Calculated properties

Compound  Symmetry  System  Functional  net spin moment [Bohr magnetons per atom]  experiment
GdYN2  P-6m2  P = 5 GPa  HSEsol  1.8  -
Co7GeSi  P3m1  -  PW91  1.0  -
NiClBr  R3m  -  LDA  0.7  -
FeO  I-4m2  P = 3 GPa  MS2  0.0  -
rocksalt ErAs  -  -  MS2  1.5  -
Mn2BiBr  P3m1  -  PBE  0.0  -
BaFe2HfO6  R3  -  HSE06  0.0  -
Fe3S4  F-43m  -  PBEsol  0.4  Fe3S4 (Fd-3m): saturation moment per atom 0.4843 μB (powder, 10 K, magnetometry)